CaMnF6 (space group C2/m), (010) surface, 8.6 Å film by HSEsol -> largest on-site spin moment 2.619 μB
ScMnF5 (space group C2/c) by r²SCAN+rVV10 -> largest on-site spin moment 4.348 μB
ZnMoO4 (space group P2/c), Ge substituting for O (2-fold site), 6.25% Ge by r2SCAN (remark: doubtful: differences from other cells or methods may come from unequal k-meshes, smearings or other settings) -> largest on-site spin moment 1.109 μB
LiBa2RuO6 (space group Fm-3m), (110) surface, 8.5 Å film by HISS -> largest on-site spin moment 0.791 μB
Ag2CrBr6 (space group R-3), two-dimensional structure, 1 ML by HSEsol -> largest on-site spin moment 3.070 μB
In2VO5 (space group Cmcm) by HISS -> largest on-site spin moment 0.854 μB
Pb2FeBiO6 (space group C2/m), (010) face, film 11.3 angstroms in thickness by HSE06 (remark: not the ground state) -> largest on-site spin moment 2.741 μB
CaLaFeSnO6 (space group Pc) by Hartree-Fock (remark: not the ground state) -> largest on-site spin moment 4.603 μB
K2CuPbN6O12 (space group Fmmm), neutral potassium monovacancy, supercell size: 44 atoms by HSEsol (remark: doubtful: the run may have ended in a false, metastable or unconverged electronic or spin state) -> largest on-site spin moment 0.696 μB
CuNb2O6 (space group P-1) by PBEsol (remark: not the ground state) -> largest on-site spin moment 0.606 μB
Hg6Zn11FeSe18 (space group P31m) by r2SCAN (remark: doubtful: the moment doesn't fit the electron count, so bands are partly filled on this k-mesh) -> largest on-site spin moment 3.509 μB
ilmenite NiTiO3 (space group R-3) by AM05+U (remark: not the ground state) -> largest on-site spin moment 1.768 μB [experimental value: ordered moment = 2.25 μB (powder, for Ni, neutron diffraction)]
RuCo7Ni4 (space group P3m1), Ag substituting for Ni (site 4 of 4), 25% Ag by PBEsol -> largest on-site spin moment 1.721 μB
CuPbF6 (space group P-1) by PBEsol -> largest on-site spin moment 0.768 μB
Ba3SrFe2O9 (space group P-3m1) by PBEsol+SOC (remark: not the ground state) -> largest on-site spin moment 2.254 μB, maximum absolute site-resolved orbital moment m_orb 0.003 μB
Mn3Pt12Ga (space group P4/mmm) by HSEsol -> largest on-site spin moment 4.340 μB
Gd2ZrO5 (space group Cmcm), (001) surface, 10.9 Å film by r2SCAN -> largest on-site spin moment 6.750 μB
PuOF (space group P4/nmm), (100) face, film 3.9 angstroms in thickness by PBEsol -> largest on-site spin moment 4.110 μB
UPO4Cl (space group Cmcm), (001) face, film 3.5 angstroms in thickness by MS-PBEl -> largest on-site spin moment 2.010 μB
MnCN2 (space group R-3m) by AK13 -> largest on-site spin moment 4.553 μB
SrCuCo2F8 (space group Cmmm) by MVS -> largest on-site spin moment 2.892 μB
Cs2KCrBr6 (space group Fm-3m) by HSE12 -> largest on-site spin moment 3.037 μB
Lu2MnSe4 (space group I41/amd) by PBEsol -> largest on-site spin moment 4.253 μB
Ba3NiO4 (space group R-3c) by mBEEF -> largest on-site spin moment 1.376 μB
EuCd2Sb2 (space group P-3m1), (0001) face, film 7.4 angstroms in thickness by HSE06 -> largest on-site spin moment 6.993 μB
PdFeTe2 (space group P-3m1) by HSE03 -> largest on-site spin moment 3.256 μB
Ni2GeO4 (space group I41/amd) by PBEsol -> largest on-site spin moment 1.538 μB [experimental value: Ni2GeO4 (spinel, Fd-3m): ordered moment = 2.2 μB (for Ni, neutron diffraction)]
SrMnBi2 (space group C2), neutral Mn vacancy (site 2 of 2), 32-atom cell by HISS -> largest on-site spin moment 4.497 μB
LiMnIrO6 (space group P312), (11-20) surface, 5.0 Å film by HSE06 -> largest on-site spin moment 1.714 μB
Ti2MnTe6 (space group P-3m1) by HSE06 -> largest on-site spin moment 3.879 μB
YZnFeO6 (space group P312) by WC -> largest on-site spin moment 2.149 μB
Fe4Pd4Ni5, (100) film, about 9 Å thick (on the ordered crystal's own axes), with Co for the outermost Fe by HSE06 -> largest on-site spin moment 3.559 μB